First-principles data

formula; space group; case; theory; remark; result; lab value
cubic Li2CuBi; Fm-3m; under 12 GPa; PBEsol; -; volume 13.8 Å³/atom; -
cubic BaSrHfZrO6; F-43m; +2% (001) biaxial strain; SevenNet-l3i5 (machine-learned potential); -; "energy relative to the unstrained cell 12.22 meV/atom; mean in-plane stress, positive in tension 6.354 GPa"; -
tetragonal lithium indium telluride; P-4m2; -; revPBE; -; "hole mass (harmonic mean over directions) 0.363 m_e; shear modulus (Hill average) 10.95 GPa; Young's modulus (Hill average) 28.38 GPa; elastic constant C11 47.64 GPa; elastic constant C12 8.82 GPa"; -
La4N2Te3; Pnnm; -; PW91; -; hole mass (harmonic mean over directions) 0.710 m_e; -
ScGaN2; R-3m; -; LDA; doubtful: it includes the strain energy of another functional's geometry; formation energy -1.52 eV/atom; -
Ti2N2ClBr; Pmm2; -; PBE+D3(BJ); doubtful; hole mass (harmonic mean over directions) 0.294 m_e; -
Ge7Si5; P3m1; -1.5% biaxial strain in the (10-10) plane; GFN1-xTB (tight binding); -; volume 22.9 Å³/atom; -
fcc ruthenium; -; -; r2SCAN; -; bulk modulus 334 GPa; Ru (hcp, P63/mmc): bulk modulus = 320.8 GPa
rhombohedral ReSTe; R3m; -; PBE+D3(BJ); -; volume 19.8 Å³/atom; ReSTe (F-43m): volume = 21.11 Å³/atom (296 K, diffraction)
Cd2ZnCl6; -; ultrathin sheet, biaxial in-plane strain ε = +1.2%; WC; -; ionization energy 8.03 eV; -
tetragonal Cu2CdSiSe4; I-4; +1% uniaxial strain parallel to [001]; PBEsol; -; volume 22.1 Å³/atom; -
tetragonal Al3PAs2; I-4m2; +1.2% uniaxial strain parallel to [001]; PBE; -; "lowest optical phonon at the zone centre (negative if imaginary) 92.38 cm⁻¹; mean electronic relative permittivity 9.096"; -